First-principles data

trigonal Al2V5TiC4 (P3m1, no. 156)
functional: DFT-HSE06
calculated band gap: 0.00 eV

tetragonal ZnHg3Se4 (I-42m, no. 121)
functional: sX-LDA
calculated band gap: 0.37 eV

rhombohedral Ba2STe (R-3m, no. 166), on the lattice of Pb2STe
functional: M06-SX
calculated band gap: 1.65 eV

HfZr4Zn (P4/mmm)
functional: WC
calculated band gap: 0.00 eV

trigonal Zn5Be3S7Se (P3m1, no. 156)
functional: DFT-HSE06
calculated band gap: 3.16 eV

monoclinic In2Ag2SeS3 (C2, no. 5), +1.5% biaxial strain in the (001) plane, other dimensions held
functional: GW (G0W0@PBE)
calculated band gap: 0.97 eV

trigonal Al3PSb2 (P3m1, no. 156), +0.8% uniaxial strain along [0001]
functional: DFT-HSE06
calculated band gap: 0.91 eV

HfMoS4 (Pm)
functional: optB88-vdW
calculated band gap: 0.00 eV

trigonal Cd2ZnSe3 (P3m1, no. 156), -2% uniaxial strain along [0001]
functional: RS-DDH
calculated band gap: 1.70 eV
measured: unstrained Cd2ZnSe3 (alloy, P63mc): band gap 1.99 eV (295 K, photoluminescence)

HfTiTe4 (P2/m)
functional: HSE06+D3(BJ)
calculated band gap: 0.00 eV

GaAl3N3As (Cm)
functional: TM
calculated band gap: 0.00 eV

orthorhombic BiSnAu3Sb (Cmcm, no. 63)
functional: HISS
calculated band gap: 0.00 eV

orthorhombic MgAgPdPt (Pmmm, no. 47)
functional: DFT-HSE06
calculated band gap: 0.00 eV

orthorhombic diarsenic trisulfide (As2S3) (Pnma, no. 62), on the lattice of Sb2S3
functional: rVV10
calculated band gap: 0.62 eV
measured: unstrained As2S3 (amorphous): band gap 2.4 eV

rhombohedral BiNa7O6 (R3, no. 146)
functional: evGW0@r2SCAN
calculated band gap: 3.52 eV

rhombohedral germanium carbide (GeC) (R-3m, no. 166), -1.5% biaxial strain in the (0001) plane, other dimensions held
functional: DFT-r2SCAN
calculated band gap: 0.52 eV

orthorhombic CrZr7 (Cmmm, no. 65)
functional: MS1
calculated band gap: 0.00 eV

tetragonal RuIrCaSi2 (I-4m2, no. 119), on the lattice of CaIrRuGe2
functional: DFT-HSE06
calculated band gap: 0.00 eV

monoclinic indium(II) sulfide (InS) (C2/m, no. 12)
functional: rVV10
calculated band gap: 0.32 eV
measured: InS (orthorhombic, Pnnm): band gap 2.11 eV (single crystal, 10 K, optical absorption)

trigonal NiMg2O3 (P-3m1, no. 164)
functional: HSE03
calculated band gap: 4.78 eV

cubic HgBaNaSb (F-43m, no. 216)
functional: WC
calculated band gap: 0.85 eV

trigonal Ge3Si (P3m1, no. 156)
functional: HSE12+SOC
calculated band gap: 0.82 eV

anatase-type zirconium oxide (I41/amd, no. 141), at 12 GPa
functional: DFT-HSE06
calculated band gap: 5.68 eV
measured: ZrO2 (P21/c) at ambient pressure: band gap 5.5 eV

trigonal Al2SrC2 (P-3m1, no. 164), +1.6% biaxial strain in the (0001) plane
functional: DFT-HSE06
calculated band gap: 1.15 eV